rock-salt rubidium bromide by revPBE+D3 => speed of sound for longitudinal waves 2.48 km/s, transverse sound velocity vt 1.36 km/s, characteristic Debye temperature Θ 122 K; vs experiment: longitudinal speed of sound 2.58 km/s (298 K), transverse speed of sound 1.403 km/s (isotropic speed), Debye temperature 128.5 K (NaCl structure, from elastic constants)
Ba4Ag3Ge20 [Pm-3n] by r2SCAN+rVV10 => speed of sound for longitudinal waves 4.07 km/s, transverse sound velocity vt 2.14 km/s, characteristic Debye temperature Θ 248 K; vs experiment: Debye temperature 231 K (type-I clathrate, diffraction, powder XRD ADPs)
Yb (ytterbium) [Fm-3m] by optB88-vdW => speed of sound for longitudinal waves 2.04 km/s, transverse sound velocity vt 1.13 km/s, characteristic Debye temperature Θ 103 K; vs experiment: Yb (fcc, Fm-3m): longitudinal speed of sound 1820 m/s; Yb (α, P63/mmc): Debye temperature 118 K (from elastic constants, at 0 K)
filled skutterudite Os4LaSb12 by optB86b-vdW => speed of sound for longitudinal waves 4.33 km/s, transverse sound velocity vt 2.41 km/s, characteristic Debye temperature Θ 273 K; vs experiment: Debye temperature 270 K (single crystal, calorimetric, relaxation calorimetry)
B1 zirconium carbide by optB86b-vdW => speed of sound for longitudinal waves 8.27 km/s, transverse sound velocity vt 5.02 km/s, characteristic Debye temperature Θ 703 K; vs experiment: longitudinal speed of sound 8.24 km/s (298 K), Debye temperature 690 K (NaCl type, from elastic constants)
chalcopyrite CuInSe2 [I-42d] by r2SCAN+D3 => speed of sound for longitudinal waves 4.06 km/s, transverse sound velocity vt 2.01 km/s, characteristic Debye temperature Θ 229 K; vs experiment: longitudinal speed of sound 3.77 km/s (diamond-like, literature experiment), transverse speed of sound 1.982 km/s (polycrystal, 295 K, ultrasonic pulse-echo), Debye temperature 221.9 K (chalcopyrite)
hcp lutetium by PBE => speed of sound for longitudinal waves 3.00 km/s, transverse sound velocity vt 1.79 km/s, characteristic Debye temperature Θ 192 K; vs experiment: longitudinal speed of sound 2.765 km/s (293 K), transverse speed of sound 1.574 km/s (293 K), Debye temperature 183.2 K (0 K, calorimetric)
rock-salt europium sulfide [Fm-3m] by rVV10 => speed of sound for longitudinal waves 4.28 km/s, transverse sound velocity vt 2.58 km/s, characteristic Debye temperature Θ 285 K; vs experiment: Debye temperature 204 K (calorimetric, specific heat)
chalcopyrite cadmium silicon phosphide by MS2 => speed of sound for longitudinal waves 5.97 km/s, transverse sound velocity vt 3.26 km/s, characteristic Debye temperature Θ 389 K; vs experiment: Debye temperature 282 K (chalcopyrite)
delta-vanadium nitride by RPBE => speed of sound for longitudinal waves 8.70 km/s, transverse sound velocity vt 4.88 km/s, characteristic Debye temperature Θ 776 K; vs experiment: Debye temperature 527 K (NaCl type, 298 K, diffraction, X-ray Debye-Waller factors)
scheelite-type strontium molybdate [I4_1/a] by AM05 => speed of sound for longitudinal waves 4.81 km/s, transverse sound velocity vt 2.61 km/s, characteristic Debye temperature Θ 353 K; vs experiment: longitudinal speed of sound 5.106 km/s (298 K, Hill average from single-crystal elastic constants, ultrasonic pulse), transverse speed of sound 2.712 km/s (Hill average from single-crystal elastic constants, ultrasonic pulse), Debye temperature 373 K (calorimetric, relaxation calorimetry)
β-pyrochlore Os2RbO6 by optB86b-vdW => speed of sound for longitudinal waves 5.90 km/s, transverse sound velocity vt 3.43 km/s, characteristic Debye temperature Θ 464 K; vs experiment: Debye temperature 230 K (beta-pyrochlore, powder, 1 K, calorimetric, specific heat)
beta-brass (ZnCu) [Pm-3m] by PBE+D3 => speed of sound for longitudinal waves 4.65 km/s, transverse sound velocity vt 2.12 km/s, characteristic Debye temperature Θ 268 K; vs experiment: Debye temperature 249 K (β' (CsCl type), from Mössbauer recoilless fraction, about 49 at.% Zn, 67Zn Mössbauer recoilless fraction)
rock-salt CaO [Fm-3m] by LAK => speed of sound for longitudinal waves 8.21 km/s, transverse sound velocity vt 4.95 km/s, characteristic Debye temperature Θ 677 K; vs experiment: longitudinal speed of sound 8.118 km/s (rock salt, 298 K, Hill average of single-crystal constants, ultrasonic pulse), transverse speed of sound 4.92 km/s (rock salt, 298 K, Hill average of single-crystal constants, ultrasonic pulse), Debye temperature 673 K (298 K, from elastic constants, sound velocities)
L12 Rh3Zr by PBE+D3 => speed of sound for longitudinal waves 6.00 km/s, transverse sound velocity vt 3.36 km/s, characteristic Debye temperature Θ 448 K; vs experiment: Debye temperature 436 K (calorimetric)
YAG (YAG) by PBE+D3 => speed of sound for longitudinal waves 8.37 km/s, transverse sound velocity vt 4.83 km/s, characteristic Debye temperature Θ 721 K; vs experiment: longitudinal speed of sound 8.6 km/s (garnet, single crystal), transverse speed of sound 4.94 km/s (garnet, 298 K, zero-pressure intercept of fit to high-pressure data, sideband fluorescence), Debye temperature 750 K (single crystal)
K4Si23 clathrate by r2SCAN+rVV10 => speed of sound for longitudinal waves 8.14 km/s, transverse sound velocity vt 4.95 km/s, characteristic Debye temperature Θ 598 K; vs experiment: Debye temperature 577 K (type-I clathrate)
Pd-Pb compound PdPb2 [I4/mcm] by SCAN => speed of sound for longitudinal waves 2.87 km/s, transverse sound velocity vt 1.24 km/s, characteristic Debye temperature Θ 145 K; vs experiment: Debye temperature 152 K (calorimetric, low-temperature specific heat)
Nb-Au compound Nb3Au [Pm-3n] by r2SCAN+rVV10 => speed of sound for longitudinal waves 5.03 km/s, transverse sound velocity vt 2.49 km/s, characteristic Debye temperature Θ 312 K; vs experiment: Debye temperature 253 K (by calorimetry)
LuNiSi3 (lutetium nickel silicide) [Cmmm] by r2SCAN+rVV10 => speed of sound for longitudinal waves 6.21 km/s, transverse sound velocity vt 3.73 km/s, characteristic Debye temperature Θ 491 K
BaMn2Sb2 (barium manganese antimonide) [I4/mmm] by PBE+U => speed of sound for longitudinal waves 3.27 km/s, transverse sound velocity vt 1.75 km/s, characteristic Debye temperature Θ 185 K; vs experiment: Debye temperature 202 K (tetragonal ThCr2Si2-type, calorimetric, heat capacity)
magnetite (iron(II,III) oxide) [Fd-3m] by vdW-DF2 => speed of sound for longitudinal waves 6.71 km/s, transverse sound velocity vt 3.22 km/s, characteristic Debye temperature Θ 482 K; vs experiment: longitudinal speed of sound 7400 m/s (magnetite, average over directions), transverse speed of sound 3407 m/s (magnetite, inverse spinel, single crystal, isotropic average from single-crystal constants, GHz ultrasonic interferometry), Debye temperature 548 K (298 K, IR absorption)
AlB2-type manganese diboride by r2SCAN+rVV10 => speed of sound for longitudinal waves 8.87 km/s, transverse sound velocity vt 5.59 km/s, characteristic Debye temperature Θ 910 K; vs experiment: Debye temperature 630 K (calorimetric, low-temperature heat capacity)
La2O2(SO4) (lanthanum oxysulfate) [C2/c] by r2SCAN => speed of sound for longitudinal waves 5.53 km/s, transverse sound velocity vt 2.76 km/s, characteristic Debye temperature Θ 382 K; vs experiment: Debye temperature 360 K (powder, calorimetric, common value for Y, La and Eu compounds, +/-50 K, heat-pulse calorimetry)